(11-20)-oriented KLuS₂ surface (space group No. 166), film thickness 4.0 Å by PET-OMAD-S (machine-learned potential) → surface energy per unit area 0.43 J/m²
Mo by PBE → DOS within ~0.2 eV of E_F 0.623 states/eV per atom, mean Fermi speed 8.030 10⁵ m/s
CsBi (space group P21/c), neutral Cs interstitial, 32-atom cell, Cs-rich by PBE → E_f 0.60 eV
Ga₃PSb₂ (space group No. 44) by HSE06@PBE → theoretical minimum vertical band gap 0.776 eV
rock-salt PbTe, Al_Pb, 1/16 substitution by PBEsol (remark: doubtful) → substitution energy E_sub 0.86 eV
cotunnite-type CaH₂, V_H⁰ (11-fold site), supercell of 48 atoms by PBE → average outward displacement of the defect's nearest neighbors 0.010 angstrom, maximum host-atom displacement 0.068 angstrom
(11-20)-oriented FeMnNi surface (space group No. 156), film thickness 6.1 Å by PBEsol (remark: doubtful) → DOS within ~0.2 eV of E_F 1.637 states/eV per atom
(100)-oriented As₂Ga₃Sb surface (space group No. 119), film thickness 10.3 Å by HSEsol → valence band maximum below the vacuum level 5.10 eV
(001)-oriented ordered PtGe₀.₅Si₀.₅ surface (space group No. 14), film thickness 7.3 Å by LDA (remark: doubtful: it includes the strain energy of another functional's geometry) → surface energy per unit area 1.58 J/m²
hexagonal GaS by PBE+D3 → effective mass of electrons 0.19 mₑ
ordered Cs₂Sn₀.₅Ge₀.₅I₅.₅Cl₀.₅ (space group No. 8) by PET-OMAD-S (machine-learned potential) → ΔE_f -1.06 eV atom⁻¹
NiAs-type PtBi (space group P63/mmc), (11-20) surface, 6.5 Å film by r2SCAN (remark: doubtful) → DOS within ~0.2 eV of E_F 0.503 states/eV per atom
CdHgTe₃Zn, (010) slab, film thickness ca. 9 Å, Miller indices {100} referred to the underlying tetragonal lattice by PBEsol → valence band maximum below the vacuum level 5.13 eV
(010)-oriented N₂Na₃O₆P surface (space group No. 44), film thickness 5.2 Å by HSE06@PBE → conduction band minimum below the vacuum level 2.01 eV
Bi₃SbTe₆, V_Bi⁰ (site 1 of 3) in a sheet, relative to the pure elements, supercell of 20 atoms by PBE (remark: doubtful: the cell, or its vacuum, may be too small for this result) → E_f 1.91 eV
3C-CSi (space group No. 216) by PET-MAD-S 1.6 (machine-learned potential) → mean atomic volume 10.3 Å³ per atom [observed: volume = 10.35 Å³/atom (diffraction)]